Computed values

r2SCAN predicts that In2ZnY2 (C2/m, No. 12) (remark: metallic, and in good metals electrons carry most of the heat) has a bulk modulus divided by modulus of rigidity of 1.62, a longitudinal acoustic velocity of 4.41 km s⁻¹, a transverse sound velocity of 2.57 km s⁻¹, a Debye velocity of 2.85 km s⁻¹, a T_Debye of 291 K and a κL,min of 0.63 W/mK.
r2SCAN predicts that InNi14Ta (P4/mmm, No. 123) has a distance between nearest nickel atoms of 2.44 Å, a minimum Ni–In interatomic distance of 2.54 Å and a minimum Ta–Ni interatomic distance of 2.54 Å.
r²SCAN+rVV10 predicts that C7H20ClO2PSi2 (P-1, No. 2) has a compression modulus of 8 GPa.
r²SCAN+U gives RuNp3Rb2O12 (P-1, No. 2) a magnetization of 0.11 T.
r²SCAN shifted to the HSE06 gap gives K2ZnCr4O14·2H2O (P-1, No. 2) a direct absorption onset at α = 1 μm⁻¹ of 4.19 eV, a calculated onset energy in excess of the band gap Eg of 0.07 eV, a direct absorption onset at α = 10 μm⁻¹ of 4.27 eV, a linear absorption coefficient (direct transitions, 589 nm) of 0.00 per μm and a photovoltaic efficiency limit of a 0.5 μm film from direct optical transitions of 0.0 %.
r²SCAN+rVV10 predicts that In2S5 (C2/c) has a me* (15° from [100]) of 0.32 m₀ and an electron effective mass perpendicular to that direction of 0.47 m₀.
r2SCAN gives SnPdY2 (Amm2, No. 38) a 4d-projected electron count per Y site in the occupied bands of 1.9, an Y 4d-band center vs. EF (occupied states) of -1.87 eV, a 4d-projected electron count per Pd site in the occupied bands of 9.3, a Pd 4d-band center vs. EF (occupied states) of -3.12 eV, a 5s-projected electron count per Sn site in the occupied bands of 1.3 and a Sn 5s-band center vs. EF (occupied states) of -7.62 eV.
r2SCAN predicts that NbTa3Ge2C2 (P3m1, No. 156) has a width of the hyperbolic frequency range of 0.00 eV and a mean ε2 over 800–2500 nm (interband only, no Drude term) of 34.
r²SCAN+rVV10 predicts that VK2Te3 (P-1, No. 2) has a hole effective mass at 15° from the normal to the bc plane of 3.6 m₀, an effective hole mass 14° away from the [011] direction of 6.6 m₀ and a hole effective mass at 20° from the normal to the ac plane of 11 m₀.
r2SCAN predicts that FeGeOS (Pca21, No. 29) has a main component Vzz of the EFG tensor at O of -8.33 ×10²¹ V/m², an oxygen electric field gradient (EFG) asymmetry parameter of 0.80, an O quadrupolar coupling magnitude of 5.16 MHz, a highest nuclear quadrupole resonance frequency of oxygen of 1.41 MHz, a main component Vzz of the EFG tensor at S of 4.13 ×10²¹ V/m² and a sulfur electric field gradient (EFG) asymmetry parameter of 0.32.
r2SCAN gives Ga8Pt6Mg (R-3, No. 148) a platinum 5d density of states at the Fermi energy per eV per platinum atom of 0.14, a gallium 4s density of states at the Fermi energy per eV per gallium atom of 0.048 and a gallium 4p density of states at the Fermi energy per eV per gallium atom of 0.18.
r²SCAN+U+rVV10 predicts that UMnI6 (P-31m, No. 162) has a calculated VBM–CBM gap of 0.9 eV.
r2SCAN predicts that Pd3Sc2Si2 (Pbam, No. 55) has an ε2^inter(0.5 eV) of 9.6, an ε2^inter(0.75 eV) of 28, an ε2^inter(1 eV) of 25, an ε2^inter(1.25 eV) of 31, an ε2^inter(1.5 eV) of 33 and an ε2^inter(2 eV) of 19.
r2SCAN gives Mg2CuBaS4 (Cmcm, No. 63) an average volume per atom of 21 Å³ per atom.
Experimentally, Al4NiCe (Cmcm) has a volume of 18.17 Å³/atom (diffraction). r2SCAN predicts that Al4NiCe (Cmcm, No. 63) has an average volume per atom of 18 Å³ per atom.
r2SCAN predicts that Ba4AgTa3O12 (Im-3m) has an energy separation between the two highest valence bands of 0.00 eV.
r2SCAN gives InRuNi2C (P4/mmm, No. 123) a main component Vzz of the EFG tensor at Ni of -3.19 ×10²¹ V/m², a nickel electric field gradient (EFG) asymmetry parameter of 0.39, a Ni quadrupolar coupling magnitude of 12.5 MHz, a highest nuclear quadrupole resonance frequency of nickel of 6.40 MHz, a main component Vzz of the EFG tensor at Ru of -7.13 ×10²¹ V/m² and a ruthenium electric field gradient (EFG) asymmetry parameter of 0.00.
r²SCAN+U predicts that Cr2PtMnO8 (Cmmm, No. 65) has a logarithmic derivative of the magnetic moment with respect to volume of 0.83 and a bulk modulus (K) of 242 GPa.
r²SCAN shifted to the HSE06 gap gives Ag7Zr6F31 (R-3) an ordinary refractive index at 589 nm of 1.68 and an index of refraction along c at a wavelength of 589 nm of 1.69.
r2SCAN predicts that Al3Cu10 (P63/m, No. 176) has an unscreened Drude plasma energy of 7.13 eV, a minimum unscreened ħω_p over polarizations of 6.18 eV, a lowest plasmon excitation energy of 13.84 eV, a −ε1/ε2 at 633 nm of 2.4, a solar absorptance of an opaque sample of 22 % and a fraction of daylight transmitted by a 10-nm-thick film of 46 %.
r2SCAN predicts that Sr2AgZn2 (C2/m) has an elastic stiffness C11 of 43.7 GPa, an elastic stiffness C12 of 26.0 GPa, an elastic stiffness C13 of 20.3 GPa, an elastic stiffness C22 of 53.9 GPa, an elastic stiffness C23 of 26.4 GPa and an elastic stiffness C33 of 48.9 GPa.
r²SCAN+rVV10 gives AgNaKSb (P21/m, No. 11) a Na quadrupolar coupling magnitude of 1.37 MHz, a highest nuclear quadrupole resonance frequency of sodium of 0.710 MHz, a main component Vzz of the EFG tensor at Ag of -18.5 ×10²¹ V/m², a silver electric field gradient (EFG) asymmetry parameter of 0.35, a main component Vzz of the EFG tensor at Sb of -8.50 ×10²¹ V/m² and an antimony electric field gradient (EFG) asymmetry parameter of 0.83.
r2SCAN predicts that Ag2Mg5Y (Immm, No. 71) has an average QTAIM charge of Y of 1.51 e, an average QTAIM charge of Mg of 1.03 e and an average QTAIM charge of Ag of -3.20 e.
r2SCAN gives YMnGe (P4/nmm) a net magnetization of 0.0 μ_B/atom.
r2SCAN gives Cs5Au2Po (I4/mcm) an electronic density of states at the Fermi level N(EF) of 0.68 per eV per atom.
r2SCAN predicts that HfCoRhZn (F-43m) has an elastic stiffness C11 of 222 GPa, an elastic stiffness C12 of 139 GPa and an elastic stiffness C44 of 90.1 GPa.
r²SCAN+rVV10 gives Al2BaTe4 (I4/m, No. 87) an energy separation between the two highest valence bands of 0.06 eV.
r2SCAN predicts that Ti3Ru2Au (P4/mmm) has a real dielectric function ε1(633 nm) of 7.1 and an absorptive part ε2 of the complex permittivity for 633 nm light of 27.
r2SCAN predicts that Pt14VTa (P4/mmm, No. 123) has a net magnetization of 0.0 μ_B/atom.
r2SCAN predicts that AuTiSi2 (Cmcm, No. 63) has a density of states at the Fermi level with spin-orbit coupling of 0.47 per eV per atom.
r2SCAN gives InZnPd2 (Fm-3m, No. 225) a G of 26.7 GPa, a Young's modulus E of 75.5 GPa, a Poisson coefficient of 0.41, a crystallographic density Dx of 10.4 g cm⁻³, a bulk modulus (K) of 146 GPa and a Ranganathan–Ostoja-Starzewski anisotropy index of 7.5.
r²SCAN+rVV10 gives BiBa4As2 (I-42d, No. 122) a L* of 65, a CIELAB a* of -3, a color parameter b* of 3 and a C* value in CIELAB color space of 4.